honeycomb Li2IrO3 was studied in DFT-r2SCAN, where its formation energy per atom equals -1.54 eV/atom.
cubic perovskite SrGeO3 was studied in rev-vdW-DF2, where its C33 equals 301 GPa, its C44 equals 147 GPa and its C66 equals 147 GPa.
In the lab, Cs2CdGe3S8 (P212121) shows a = 7.419, b = 12.51, c = 17.084 Å (293 K, diffraction, on the paper's own axes). Within DFT-PBE, Cs2CdGe3S8 [P212121] is found to have a lattice parameter along the a axis of 7.579 Å, a lattice parameter b of 13.681 Å and a unit cell dimension c of 17.357 Å.
Within B3LYP, HgF [#139] is found to have a calculated E_g^dir of 4.07 eV.
As measured, Cs2AgBiCl6 (Fm-3m) has a band gap of 2.77 eV (double perovskite). Cs2AgBiCl6 double perovskite [Fm-3m] (on the r2SCAN+rVV10 structure) was studied in G₀W₀@r2SCAN, where its calculated E_gap equals 3.44 eV.
Experimentally, Mg2SiO4 (Pnma) has a volume of 10.37 Å³/atom (295 K, diffraction). Within PBE0, α-Mg2SiO4 is found to have a volume per atom of 10.3 Å3/atom.
In the lab, PdS2 (Pbca) shows a volume of 18.99 Å³/atom (diffraction). Within MS2, orthorhombic PdS2 is found to have a volume per atom of 20.5 Å3/atom.
As measured, NaF (Fm-3m) has a bulk modulus of 46.5 GPa (NaCl structure, 298 K, adiabatic). Within r2SCAN+D3, rock-salt NaF is found to have a compression modulus of 58 GPa.
As measured, ZrO2 (monoclinic, P21/c) has a highest zone-centre phonon of 757 cm⁻¹ (highest Raman-active mode, Raman spectroscopy). cubic ZrO2 [Fm-3m] was studied in r2SCANh (remark: without LO-TO splitting), where its highest optical phonon frequency at Γ equals 583 cm-1.
Experimentally, Co2SiO4 (Pnma) has a formation enthalpy of -353 kcal/mol, or -2.19 eV/atom (single crystal, 298 K). Within optB86b-vdW, Co2SiO4 [#62] is found to have a formation energy per atom of -1.62 eV/atom.
In the lab, Y2O3 (Ia-3) shows a C44 of 67 GPa (cubic, single crystal, 298 K). cubic Y2O3 [#206] was studied in r2SCAN0, where its C33 equals 233 GPa, its C44 equals 79.2 GPa and its C66 equals 79.2 GPa.
Within HSE06+D3, Tl3CuNb2Se12 [P21/c] (remark: D3 may have made this false) is found to have a calculated E_g^dir of 1.69 eV.
Experimentally, SrClF (P4/nmm) has a = 4.129 Å (PbFCl type). PbFCl-type SrClF was studied in r2SCAN+rVV10, where its lattice parameter along the a axis equals 4.101 Å and its unit cell dimension c equals 6.935 Å.
Within DFT-HSE06, CsH2PO4 [P21/m] is found to have a Debye characteristic temperature of 231 K.
In experiments on WO2 (P21/c), the volume is 11.09 Å³/atom (diffraction). monoclinic WO2 was studied in optB88-vdW, where its volume per atom equals 11.3 Å3/atom.
Within vdW-DF3-opt2, vacancy-ordered double perovskite Cs2SnI6 (remark: without LO-TO splitting) is found to have a highest optical phonon frequency at Γ of 154 cm-1.
tetragonal SrC2 was studied in BLYP, where its calculated E_gap equals 2.01 eV.
Within vdW-DF-cx, NaSmP2S6 [#14] is found to have a formation energy per atom of -0.99 eV/atom.
InVO4 [#63] (on the r2SCAN structure) was studied in DD-r2SCANH with spin-orbit coupling, where its calculated E_gap equals 5.88 eV.
C14 TiCr2 [#194] was studied in r2SCAN+rVV10, where its magnetic moment per atom equals 0.00 Bohr magnetons per atom.
As measured, SrTiO3 (Pm-3m) has a = 3.905 Å (perovskite, 298 K). cubic SrTiO3 was studied in DFT-r2SCAN, where its lattice parameter along the a axis equals 3.910 Å.
In experiments on ScPO4 (I41/amd), a = 6.573, c = 5.792 Å (powder X-ray diffraction). zircon-type ScPO4 [#141] was studied in RPBE, where its lattice parameter along the a axis equals 6.771 Å and its unit cell dimension c equals 5.845 Å.
Experiment gives GaTe (C2/m) a Debye temperature of 158 K (monoclinic). Within r2SCAN+D4, m-GaTe is found to have a P-wave velocity of 2.77 km/s, a transverse elastic wave velocity of 1.63 km/s and a Debye characteristic temperature of 160 K.
Experimentally, CsHoZnTe3 (Cmcm) has a band gap of 2.12 eV (approximate value). CsHoZnTe3 [#63] was studied in DFT-HSE06 (remark: 4f levels left out), where its calculated E_gap equals 2.16 eV.